First-principles data

Q: What does r2SCAN give for orthorhombic Ni6Ag3Cd2In13 (Amm2, no. 38)?
A: The net magnetization is 0.00 Bohr magnetons per atom.

Task: estimate the HSE06, as a correction to r2SCAN+rVV10 result for the (001) face of triclinic Mn3PdO8·4H2O (P-1, no. 2).
Answer: ionization energy (HSE06) 8.78 eV and hybrid-functional (HSE06) electron affinity at the most stable facet 5.99 eV

Q: What does r2SCAN give for β-V3S?
A: The calculated electronic band gap is 0.00 eV.

Task: estimate the HSE06 result for monoclinic NaAgAuTaO4 (P2/c, no. 13).
Answer: net magnetization 0.00 Bohr magnetons per atom

Experimentally, AgInSe2 (I-42d) has a volume of 27.27 Å³/atom (diffraction).
Task: estimate the r2SCANh result for tetragonal AgInSe2.
Answer: volume 28.0 Å³ per atom

Task: estimate the HSE06 result for Rb3Hf2I7 (C2/c).
Answer: calculated minimum vertical gap between the valence and conduction bands 1.27 eV

Task: estimate the r2SCAN result for orthorhombic ErOF (Pnma, no. 62).
Answer: volume 11.8 Å³ per atom

When Zr3N4 (Pnma) is measured, the Young's modulus is 171.5 GPa (film, mean of five paired hardness and modulus readings).
Q: What does r2SCAN give for orthorhombic Zr3N4 (Cmmm, no. 65)?
A: The modulus of elasticity in shear is 133 GPa and the elastic modulus is 325 GPa.

Q: What does HSE06 give for triclinic KGdI4 (P-1, no. 2)?
A: The calculated minimum vertical gap between the valence and conduction bands is 3.61 eV.

Task: estimate the r2SCAN result for the (301) surface of Sc2Hf5Nb3C10 (C2/m).
Answer: WF 3.98 eV

Task: estimate the PBEsol result for A15 Mo3Sn (Pm-3n).
Answer: modulus of elasticity in shear 110 GPa and elastic modulus 287 GPa

Q: What does r2SCAN+rVV10 give for orthorhombic Cs2PdTe2 (Pmmn, no. 59)?
A: The formation energy per atom is -0.99 eV/atom.

Task: estimate the the study of doping limits (r2SCAN+rVV10, against HSE06's band edges) result for MgSc2Se4 spinel.
Answer: p-type pinning energy relative to the VBM -0.04 eV and n-type Fermi-level limit below EC -0.23 eV

Q: What does r2SCAN+rVV10 give for orthorhombic Ba2MgS3 (Pnma, no. 62)?
A: The density is 4.00 g/cm3, the decomposition energy (negative if stable) is 0 meV atom⁻¹ and the energy of cohesion is 4.77 eV/atom.

Task: estimate the r2SCAN result for the (110) face of Heusler Ni2MnSn (slab: large).
Answer: adsorption energy E_ads of H at the r2SCAN level -0.67 eV, DFT-r2SCAN CH3 adsorption energy 0.68 eV and atomic hydrogen adsorption energy minus CH3 adsorption energy from the r²SCAN meta-GGA -1.35 eV

Q: What does r2SCAN give for the (105) face of tetragonal Ti2RuAu2 (I4/mmm, no. 139)?
A: The surface energy per unit area is 1.70 J/m2.